Simulation summary

Calculations on a (11-20)-oriented surface of NiAs-type chromium monotelluride (8.1 Å thin film) with DFT (PBEsol) yield a calculated band gap of 0.00 eV. Experimentally, bulk CrTe (B8_1 (NiAs type), P63/mmc) has a band gap of 0 eV (metallic, no gap). Calculations on a (11-20)-oriented surface of MgSiN2 (magnesium silicon nitride) in R3m, no. 160 (9.3 Å thin film) with r2SCAN meta-GGA yield a calculated smallest direct gap of 1.940 eV. In experiments on MgSiN2 (Pna21), the smallest direct gap is 6.35 eV (film, optical transmittance).